DFT results

r2SCAN predicts that thenardite (disodium sulfate) (space group Fddd, #70) has a cell volume per atom of 12.5 Å³ per atom. Experiment gives it a volume of 12.67 Å³/atom (diffraction).
r2SCAN predicts that Ba2NiOsO6 (space group Fm-3m) has a cell volume per atom of 13.0 Å³ per atom. In experiments on Ba2NiOsO6 (P-3m1), the volume is 13.36 Å³/atom (diffraction).
r²SCAN+rVV10 gives BiRhTe (space group P213, #198) a cell volume per atom of 23.3 Å³ per atom.
r²SCAN+D4 predicts that Bi2Sb2Te3Se3 (space group R3m, #160) has a cell volume per atom of 31.3 Å³ per atom.
r²SCAN+rVV10 gives CeNiSi2 (space group Cmcm, #63) a cell volume per atom of 16.9 Å³ per atom.
r2SCAN gives OsSbTe (space group P21/c) a cell volume per atom of 22.5 Å³ per atom.
r2SCAN predicts that Zn2SnGeN4 (space group Pmn21, #31) has a cell volume per atom of 12.3 Å³ per atom.
HSE06+D3 gives selenium(VI) fluoride (SeF6) (space group R-3, #148) a cell volume per atom of 14.7 Å³ per atom.
r2SCAN predicts that rock-salt barium polonide has a cell volume per atom of 46.7 Å³ per atom.
r2SCAN predicts that Ba4Sn11OsO16 (space group P1) has a cell volume per atom of 19.6 Å³ per atom.
r²SCAN+rVV10 gives Mg2NCl (space group R-3m) a cell volume per atom of 13.8 Å³ per atom.
r²SCAN+rVV10 gives α-BaAl2Ge2 a cell volume per atom of 23.8 Å³ per atom. In the lab, BaAl2Ge2 (Pnma) shows a volume of 23.98 Å³/atom (diffraction).
r2SCAN predicts that PrPa2O6 (space group Immm, #71) has a cell volume per atom of 13.8 Å³ per atom.
r²SCAN+rVV10 predicts that K2ZnGeTe4 (space group I-42m, #121) has a cell volume per atom of 31.5 Å³ per atom.
r²SCAN+rVV10 gives Cu2GeTeS2 (space group Imm2, #44) a cell volume per atom of 20.6 Å³ per atom.
r2SCAN gives Mg2Si5N8 (space group Cc, #9) a cell volume per atom of 11.2 Å³ per atom.